Simulation summary

- tetragonal B1 Mg3 N3 (P4/mmm), +2% strain applied along the [001] axis: r²SCANh atomic volume 10.7 Å³ per atom [measured: unstrained B1 Mg3 N3 (P63/mmc): volume = 12.46 Å³/atom (diffraction)]
- tetragonal Nb2 Pt1 (I4/mcm), external pressure of 3 GPa: WC electronic DOS in a window of about ±0.2 eV centered on the Fermi energy 0.959 states/eV per atom